## K2TlCl3 (C2/m)
r2SCAN+rVV10 results
total magnetic moment per atom: 0.00 Bohr magnetons per atom

## Tl2ICl (R-3m)
r2SCAN+rVV10 results
crystallographic density D_x: 6.49 g/cm3
formation energy with respect to competing phases: 32 meV/atom
cohesive energy of the solid: 2.81 eV per atom

## TaNb3 (Fm-3m)
DFT-r2SCAN results
crystallographic density D_x: 10.58 g/cm3
formation energy with respect to competing phases: 7 meV/atom
cohesive energy of the solid: 6.81 eV per atom
total density of states (TDOS) at E_F: 1.38 per eV per atom

## Ca2TiGeO6 (P21/c)
DFT-r2SCAN results
atomic volume: 10.8 Å^3/atom

## CdI3 (Pmmn)
r2SCAN+D4 results
lowest of the three principal plasma energies: 0.00 eV
localised surface plasmon Q factor (−ε_1/ε_2) for 633 nm light: 0.00
optical reflectance for 633 nm light: 53 %
solar-weighted absorptance of a planar surface: 54 %

## Ca2MgGaN3 (Cm)
DFT (LDA) results
crystallographic density D_x: 3.77 g/cm3

## TiW2NiB3 (Cmcm)
r2SCAN+rVV10 results
heat of formation: -0.65 eV per atom

## MgAl2As2S4 (P-3m1), temperature: 300
Boltzmann equation in PET-MAD, on a structure that the potential relaxed and DFT didn't results
relative coherence contribution to the lattice thermal conductivity at 300 K (BTE, machine-learned potential): 0.0 %
four-phonon scattering fraction for heat-carrying phonons at 300 K (BTE, MLIP): 6 %
phonon mean-free-path at a normalised accumulated thermal conductivity of 0.5 at 300 K (Peierls–Boltzmann equation, ML interatomic potential): 80.6 nm

## AgAuI2 (C2)
DFT (LDA) results
heat of formation: -0.02 eV per atom

## LaRhH3 (Pm-3m)
DFT-r2SCAN results
atomic volume: 10.9 Å^3/atom

## InAlO3 (P63/mmc)
r2SCAN+rVV10 results
total magnetic moment per atom: 0.00 Bohr magnetons per atom

## Cd3In2Te6 (Cm)
r2SCAN with spin-orbit coupling results
fraction of the CBM spin texture along a single axis (r2SCAN): 59 %
r²SCAN spin-splitting energy ΔE at the CBM: 12 meV
uniaxial share of the spin texture around the valence band maximum, calculated with r2SCAN: 55 %
r2SCAN spin splitting at the valence band maximum: 0.000 meV
Rashba coupling strength α_R at the bottom of the conduction band in r2SCAN: 0.73 eV Å

## SnS (P1)
DFT-r2SCAN results
theoretical E_gap: 1.23 eV
experiment: SnS (orthorhombic layered, Pnma): band gap 1.15 eV (80 K, optical absorption)

## Ac2RhTl4In4 (P4/mmm)
DFT-r2SCAN results
atomic volume: 27.6 Å^3/atom

## Zr2ReIn (P4/mmm)
DFT-PBEsol results
temperature coefficient of the phonon-limited resistivity at 300 K: 0.36 % per K

## YFe2SiC (Cmcm), wavelength: 633, thickness: 10
DFT-PBEsol results
C*_ab: 1
solar-weighted absorptance of a planar surface: 47 %
light transmittance τ_v for a 10-nm-thick layer: 26 %
width of the photon-energy interval showing hyperbolic behaviour: 0.00 eV